Computed values

| compound | symmetry | case | functional | remark | result | measured |
|---|---|---|---|---|---|---|
| Ba2HfBiO6 | C2/m | - | mBEEF | doubtful: it includes the strain energy of another functional's geometry | E_form -2.79 eV atom⁻¹ | - |
| Mn3Pt | Pm-3m | UUD spin structure | r2SCAN+SOC | - | computed E_gap 0.00 eV | Mn3Pt (cubic L1_2, Pm-3m): band gap = 0 eV (metallic, no gap) |
| Ti3Ga3Al2 | Pmmm | - | HSEsol | without LO-TO splitting | ω_max(Γ) 342 cm-1 | - |
| LiZr4In | Cmmm | - | GGA-PBEsol | - | lowest zone-center optical phonon frequency (negative if imaginary) 96.15 cm-1 | - |